* RuS2 [I-4m2]: HSE06 hybrid DFT calculated band gap 0.9 eV [experimental value: RuS2 (Pa-3): band gap = 1.22 eV (single crystal, optical absorption)]
* hexagonal Mn3 Si1 Ti2 [#194]: r2SCAN meta-GGA volume 13 Å³/atom